DFT results

According to DFT-PBE, a (111)-oriented surface of L12 Pt3Ni (space group Pm-3m, #221) (9.0-Å-thick slab) (remark: not the ground state) has a net magnetization of 0.3 Bohr magnetons per atom.

At the DFT-PBE level, a neutral Pt vacancy in V6PtSi (space group Pm-3) (32-atom cell, from the pure elements) shows an E_form of 4.5 eV.

According to B3LYP, a P-on-O substitution (P_{O}) in CsAgO (space group I4/mmm, #139) (1-in-12 replacement) has a theoretical energy gap between occupied and unoccupied states of 2.170 eV, a total spin magnetic moment of the cell of 1 μ_B and a maximum local spin moment of 0.328 μ_B.

According to r2SCAN+rVV10, an atomically thin sheet of BiSbTe3 (space group R3m, #160) (3 layers thick) (remark: doubtful) has an E_vac − E_VBM of 5.1 eV.

According to PBE+D3(BJ), an atomically thin sheet of palladium thiophosphate (Pd3P2S8) (space group P-3m1, #164) (2 layers thick) has a CBM depth below vacuum of 4.7 eV.

According to DFT-PBEsol, a N-on-O substitution (N_{O}) (next to 1 Ge) in Ni4TiGeO8 (space group F-43m, #216) (doped with 12.5% nitrogen) (remark: not the ground state) has a total spin magnetic moment of the cell of 7 μ_B and a maximum local spin moment of 1.484 μ_B.

At the DFT (LDA) level, an As-on-Sn substitution (As_{Sn}) in Si2GeSn (space group Pmma, #51) (doped with 12.5% arsenic) (remark: doubtful) shows an average DOS within approximately ±0.4 eV of the Fermi level of 0.146 states/eV per atom.

According to B3LYP, a neutral Mn vacancy (V_{Mn}) (site 1 of 2) in MgMn3Te4 (space group P-4m2, #115) (calculated in a cell of 32 atoms) has a theoretical widest band gap in the vicinity of the Fermi level of 1.678 eV, a theoretical energy gap between occupied and unoccupied states of 0.898 eV, a total spin magnetic moment of the cell of 3 μ_B and a maximum local spin moment of 4.299 μ_B.

At the DFT-HSE06 level, neutral antisite Ge on the Si sublattice (Ge_{Si}) (site 2 of 7) in Ge5Si7 (space group P3m1, #156) (calculated in a cell of 36 atoms) shows a theoretical widest band gap in the vicinity of the Fermi level of 0.948 eV and a theoretical energy gap between occupied and unoccupied states of 0.948 eV.

According to DFT-r2SCAN, a (100)-oriented surface of tetragonal rutile vanadium(IV) oxide (11.4-Å-thick slab) (remark: doubtful) has a workfunction of 5.9 eV. Measurements on VO2 (P21/c) find a work function of 4.81 eV.

According to SevenNet-0 (machine-learned potential), a (110)-oriented surface of Be3ZnO4 (space group Amm2, #38) (3.9-Å-thick slab) has a surface energy σ of 1.0 J m-2.

According to DFT-PBEsol, a (11-20)-oriented surface of wurtzite aluminium arsenide (6.0-Å-thick slab) has a theoretical bandgap energy of 0.9 eV. In experiments on bulk AlAs (zincblende, F-43m), the band gap is 2.15 eV (298 K).

At the SevenNet-0 (machine-learned potential) level, a neutral In self-interstitial (In_{i}) in In2AlAs3 (space group I-4m2, #119) (30-atom supercell, elemental reference states) shows an E_form of 2.1 eV.

At the RPBE level, the (001) surface of VW2Si6 (space group Fmmm) (6.8 Å film) shows an average DOS within approximately ±0.2 eV of the Fermi level of 0.741 states/eV per atom.

According to vdW-DF, a (10-10)-oriented surface of wurtzite copper monochloride (space group P6_3mc, #186) (13.2-Å-thick slab) has a CBM depth below vacuum of 4.3 eV.

At the PET-OMat-S (machine-learned potential) level, the (11-20) surface of delafossite PdCoO2 (space group R-3m) (7.2 Å film) shows a surface energy σ of 1.2 J m-2.

According to HSE06@PBE, Rb4MoS4 (space group P-43m) has a maximum local spin moment of 1.353 μ_B.

According to DFT-r2SCAN, a neutral P vacancy (V_{P}) (site 1 of 3) in Al2PAs (space group Cm, #8) (calculated in a cell of 36 atoms) has a mean radial displacement of the defect's first coordination shell (positive outward) of -0.159 Å and a displacement d_max of the most displaced host atom of 0.410 Å.

At the DFT-PBE level, a Sb-on-Te substitution (Sb_{Te}) (site 2 of 2) in a sheet of Ge4Te3Se (doped with 8.33% antimony) (remark: doubtful: the k-mesh, or the interpolation on it, may be too coarse) shows a vertical height h between the lowest and highest atoms of 3.278 Å, a mean dopant–neighbour distance over the 5 closest atoms of 2.939 Å and a relative variation of the area per atom of -1.537 %.

At the r2SCAN+rVV10 level, the (111) surface of L12 AlFe3 (space group Pm-3m) (6.2 Å film) shows an average DOS within approximately ±0.2 eV of the Fermi level of 0.650 states/eV per atom and a maximum local spin moment of 2.707 μ_B.

At the DFT (LDA) level, an atomically thin sheet of chloromagnesite (anhydrous magnesium chloride) (1-layer-thick film) shows an E_vac − E_VBM of 8.9 eV.

At the DFT-PBEsol level, the (100) surface of InGaP2 (space group Pmn21) (8.0 Å film) shows an E_vac − E_VBM of 5.5 eV.

At the PBE+D3(BJ) level, HfZrSe2Te2 (space group P3m1, #156) shows an average DOS within approximately ±0.4 eV of the Fermi level of 0.238 states/eV per atom.

According to PET-OMat-S (machine-learned potential), a (010)-oriented surface of Fe3CoPdNi (space group Cm, #8) (7.2-Å-thick slab) has a surface energy σ of 2.2 J m-2.

At the DFT-r2SCAN level, SnGeSi4O12 (space group C2, #5) shows a conduction-band effective mass of 0.63 m₀.

According to MACE-MPA-0 (machine-learned potential), B substituting for Si (site 2 of 3) in wollastonite (CaSiO3) (space group P-1) (1 in 6) has a ΔE_sub of 3.3 eV.

At the DFT-PBEsol level, delafossite PtCoO2 shows a lattice parameter a of 2.807 Å and a lattice constant c of 17.73 Å. Experiment gives it a = 2.823, c = 17.808 Å (delafossite, hexagonal setting, powder XRD).

According to PET-OMat-S (machine-learned potential), a neutral C vacancy (V_{C}) (site 3 of 3) in Hf2Ti4C3N3 (space group P1, #1) (24-atom supercell, elemental reference states) has an E_form of 1.2 eV.

According to PBE+D3, a (110)-oriented surface of GeSiO4 (space group C222_1, #20) (14.9-Å-thick slab) has a CBM depth below vacuum of 3.9 eV.

According to PBE+D3(BJ), an atomically thin sheet of 1T-stannic sulfide (2 layers thick) has a CBM depth below vacuum of 5.2 eV. Experimentally, SnS2 (P-3m1) has an electron affinity of 4.16 eV (single crystal, 300 K, slight surface contamination, possible band bending, XPS and IPES).

At the DFT-PBEsol level, CSi2 (space group Imma, #74) shows an average DOS within approximately ±0.2 eV of the Fermi level of 0.293 states/eV per atom.

According to PET-OMat-S (machine-learned potential), Ge2STe (space group Cm) has a mean atomic volume of 25 Å3/atom.